Computed values

Hg2BiBr (P3m1)
functional: SCAN
calculated band gap: 0.00 eV

WMoO4 (Cm), at 2 GPa
functional: rev-vdW-DF2
hole mass (harmonic mean over directions): 0.440 m_e

3C-SiC, -0.5% [001] uniaxial strain
functional: GGA-PBE
hole mass (harmonic mean over directions): 0.492 m_e
energy relative to the unstrained cell: 0.269 meV/atom
uniaxial stress, positive in tension: -1.589 GPa
expt.: unstrained SiC (3C, F-43m): hole mass 0.45 m_e

ordered Ga0.5Al0.5P (P3m1, no. 156), -0.75% [11-20] uniaxial strain
functional: PBE+D3
hole mass (harmonic mean over directions): 0.316 m_e
energy relative to the unstrained cell: 0.474 meV/atom
uniaxial stress, positive in tension: -0.975 GPa

ZnTe, -1% isotropic strain within the (001) plane
functional: r2SCAN+D3(BJ)
volume: 27.5 Å³ per atom
expt.: unstrained ZnTe (F-43m): volume 28.22 Å³/atom (diffraction)

Sn3S2Se (P-3m1, no. 164)
functional: MACE-MPA-0 (machine-learned potential)
volume: 26.0 Å³ per atom

ordered CdSe0.5Te0.5 (P3m1, no. 156)
functional: GGA-PBE
lowest optical phonon at the zone centre (negative if imaginary): 30.81 cm⁻¹

MnCo (Pm-3m, no. 221)
functional: r²SCAN
net moment: 2.02 μB per atom

ordered InAs0.75Sb0.25 (Amm2, no. 38), -4.5% isotropic strain within the (001) plane
functional: GGA-PBEsol
volume: 28.5 Å³ per atom

ordered ZnSe0.4Te0.6 (Cm, no. 8)
functional: MACE-MPA-0+D3(BJ) (machine-learned potential)
remark: without LO-TO splitting
top optical phonon: 217 cm⁻¹

Cd2Hg2S2TeSe (Pm)
functional: GGA-PBE
shortest distance from Se to its first shell of neighbours: 2.687 Å
longest distance from Se to its first shell of neighbours: 2.731 Å

MoHfN2 (P-6m2, no. 187)
functional: MACE-MPA-0 (machine-learned potential)
volume: 12.4 Å³ per atom